Calculated properties

r2SCAN meta-GGA gives Cu2HgGeSeTe3 (space group Cm) (+1.2% biaxial strain in the (001) plane) a volume per atom of 27.5 A^3/atom.

SCAN+rVV10 predicts that Ag2SiTe3 (space group Imm2) (-0.75% uniaxial strain along [100]) has a volume per atom of 29.4 A^3/atom.

N12 gives Cd2OSe (space group I-42d) (at 2 GPa) a volume per atom of 20.9 A^3/atom.

DFT (PBEsol) gives Sc4N2Te3 (space group Pnma) (+1.5% uniaxial strain along [100]) a volume per atom of 22.0 A^3/atom.

r²SCAN+rVV10 predicts that HgCN2 (space group P21/c) (at 8 GPa) has a volume per atom of 12.8 A^3/atom. Measurements on HgCN2 (P21/c) at ambient pressure find a volume of 15.25 Å³/atom (diffraction).

DFT (PBEsol) gives HfPdAu (space group I4mm) a volume per atom of 17.2 A^3/atom.

r2SCAN meta-GGA gives YAl3B4O12 (space group R32) (at 16 GPa) a volume per atom of 8.4 A^3/atom. Experiment gives YAl3B4O12 (R32) at ambient pressure a volume of 9.03 Å³/atom (diffraction).

HSE06 hybrid DFT gives MgCd6S7 (space group R3m) (+1.5% biaxial strain in the (0001) plane) a volume per atom of 25.5 A^3/atom.

vdW-DF-cx gives Al2TeSe (space group P-3m1) a volume per atom of 28.0 A^3/atom.

rigid-ion Morse (force field) gives anatase (TiO2) a volume per atom of 11.4 A^3/atom. In the lab, TiO2 (I41/amd) shows a volume of 11.36 Å³/atom (diffraction).

HSE06 hybrid DFT gives Y2IrPd3 (space group R-3m) a volume per atom of 18.4 A^3/atom.

HISS+SOC predicts that HfV3 (space group P4/nmm) (remark: doubtful: it relaxed to a cell whose proportions differ from the given one's by over 8%) has a volume per atom of 15.5 A^3/atom.

r²SCAN+SOC gives ScTi2N3 (space group P-3m1) a volume per atom of 10.0 A^3/atom.

r2SCAN meta-GGA gives NaAg2AlCl6 (space group R3) a volume per atom of 22.2 A^3/atom.

DFT (PBEsol) gives Ti2NbVSi4 (space group Pmmm) (-1.5% biaxial strain in the (010) plane) a volume per atom of 13.9 A^3/atom.

HSE06 hybrid DFT predicts that Mg2In4AlZnSn4 (space group I222) (-1% biaxial strain in the (010) plane) has a volume per atom of 24.7 A^3/atom.

MS-PBEl predicts that Ag4Sb (space group C2/m) has a volume per atom of 18.7 A^3/atom.

r2SCAN meta-GGA predicts that MgZn3Se2Te2 (space group Cmmm) has a volume per atom of 21.9 A^3/atom.

DFT (PBEsol) predicts that Cu8SnGe (space group P422) (-0.5% uniaxial strain along [110]) has a volume per atom of 13.9 A^3/atom.

TM predicts that MgHg3S4 (space group R3m) (+2% uniaxial strain along [1-100]) has a volume per atom of 25.1 A^3/atom.

r²SCAN+rVV10 predicts that SiSSe (space group Ima2) has a volume per atom of 26.3 A^3/atom.

rVV10 predicts that MnGeCl4 (space group C2/m) has a volume per atom of 24.4 A^3/atom.

DFT-LDA gives Li7Ag2 (space group P-31m) a volume per atom of 15.9 A^3/atom.

r²SCAN+D3(BJ) predicts that C4H5NO3 (space group P2_12_12_1) has a volume per atom of 9.0 A^3/atom. Experimentally, C4H5NO3 (P212121) has a volume of 9.41 Å³/atom (133 K, diffraction).